Calculated properties

At the GGA-PBEsol level, AuCu3-type ScIn$_{3}$ (Pm$\bar{3}$m, No. 221) shows a V/N of 22.1 Å³/atom. Experimentally, it has a volume of 22.18 Å³/atom (diffraction).

At the LDA level, MgZnSSe (P3m1, No. 156) (-1.5% biaxial strain in the (0001) plane) shows a V/N of 21.4 Å³/atom.

At the PET-OMat-S (machine-learned potential) level, rock-salt MgS (Fm$\bar{3}$m, No. 225) (+1% biaxial strain in the (001) plane) shows a V/N of 18.1 Å³/atom. In experiments on unstrained MgS (Fm-3m), the volume is 17.61 Å³/atom (diffraction).

At the GGA-PBEsol level, MoVC (P3m1, No. 156) shows a V/N of 11.4 Å³/atom.

At the LDA level, TiAg2Al (P4mm) shows a V/N of 15.7 Å³/atom.

According to GGA-PBE, AlB$_{3}$N$_{4}$ (P$\bar{4}$3m, No. 215) has a V/N of 7.1 Å³/atom.

At the PBEsol+D3(BJ) level, Na2Zn (I4/mcm) shows a V/N of 23.6 Å³/atom.

At the PW91 level, δ-TiH$_{2}$ shows a V/N of 7.2 Å³/atom. When TiH2 (Fm-3m) is measured, the volume is 7.25 Å³/atom (diffraction).

According to GGA-PBEsol, Li$_{3}$AgCl$_{4}$ (Pm$\bar{3}$m, No. 221) has a V/N of 18.0 Å³/atom.

According to PET-OMat-S (machine-learned potential), Lu (P63/mmc) has a V/N of 29.5 Å³/atom. Experimentally, it has a volume of 29.50 Å³/atom (diffraction).

According to PET-OMat-S (machine-learned potential), bcc V (+1.5% uniaxial strain along [001]) has a V/N of 13.5 Å³/atom. Experiment gives unstrained V (Im-3m) a volume of 13.88 Å³/atom (diffraction).

At the GGA-PBE level, ZnSiN2 (R3m) (+3% biaxial strain in the (11-20) plane) shows a V/N of 11.3 Å³/atom.

At the GGA-PBEsol level, antifluorite Li2S (Fm-3m) (-1% uniaxial strain along [111]) (remark: doubtful) shows a V/N of 15.0 Å³/atom. As measured, unstrained Li2S (Fm-3m) has a volume of 15.62 Å³/atom (diffraction).

According to LDA, GaCuS2 (P3m1) has a V/N of 16.3 Å³/atom. As measured, GaCuS2 (I-42d) has a volume of 18.75 Å³/atom (diffraction).

At the r²SCAN level, rock-salt ScAs (Fm$\bar{3}$m, No. 225) shows a V/N of 20.5 Å³/atom. As measured, it has a volume of 20.39 Å³/atom (diffraction).

At the GGA-PBEsol level, LiBGeO$_{4}$ (I$\bar{4}$, No. 82) (+0.8% biaxial strain in the (001) plane) shows a V/N of 10.1 Å³/atom. In the lab, unstrained LiBGeO4 (I-4) shows a volume of 9.99 Å³/atom (diffraction).

According to r²SCAN+rVV10, ScGaAlN$_{3}$ (P3m1, No. 156) has a V/N of 9.7 Å³/atom.

According to GGA-PBE, LaNiC$_{2}$ (Amm2, No. 38) has a V/N of 14.0 Å³/atom.

At the GGA-PBEsol level, Sn2O (P-3m1) shows a V/N of 18.9 Å³/atom.

At the AM05 level, cubic TiC (at 3 GPa) shows a V/N of 9.8 Å³/atom. As measured, TiC (Fm-3m) at ambient pressure has a volume of 10.13 Å³/atom (diffraction).

At the WC level, breithauptite (NiSb) (P6$_{3}$/mmc, No. 194) (at 10 GPa) shows a V/N of 15.9 Å³/atom. When NiSb (P63/mmc) at ambient pressure is measured, the volume is 17.28 Å³/atom (diffraction).

According to PW91, rock-salt MgSe (Fm-3m) (at 3 GPa) has a V/N of 19.9 Å³/atom.

At the GGA-PBEsol level, WMoN$_{2}$ (P3m1, No. 156) shows a V/N of 11.5 Å³/atom.

At the GGA-PBEsol level, TiWVC (P6$_{3}$mc, No. 186) shows a V/N of 12.8 Å³/atom.

At the LDA level, NbW$_{2}$ (I4/mmm, No. 139) shows a V/N of 16.0 Å³/atom.

According to GFN1-xTB (tight binding), chalcopyrite GaAlP$_{2}$ has a V/N of 21.9 Å³/atom.

At the PET-OMat-S (machine-learned potential) level, rhombohedral Bi (R-3m) shows a V/N of 36.7 Å³/atom. As measured, Bi (R-3m) has a volume of 35.38 Å³/atom (diffraction).

At the GGA-PBEsol level, Pt (Fm-3m) shows a V/N of 15.0 Å³/atom. In experiments on it, the volume is 15.08 Å³/atom (diffraction).

According to PET-MAD-S 1.6 (machine-learned potential), fcc Ca (Fm-3m) (at 2 GPa) has a V/N of 39.0 Å³/atom. Experiment gives Ca (Fm-3m) at ambient pressure a volume of 43.34 Å³/atom (diffraction).

At the PET-OMAD-S (machine-learned potential) level, Ge$_{2}$C (I4$_{1}$/amd, No. 141) shows a V/N of 15.1 Å³/atom.

At the GGA-PBE level, zinc-blende LiBr shows a V/N of 25.6 Å³/atom. When LiBr (Fm-3m) is measured, the volume is 20.81 Å³/atom (diffraction).

At the Stillinger-Weber (force field) level, cubic CdS (F$\bar{4}$3m, No. 216) (+2.4% biaxial strain in the (001) plane) shows a V/N of 25.6 Å³/atom. As measured, unstrained CdS (F-43m) has a volume of 24.81 Å³/atom (diffraction).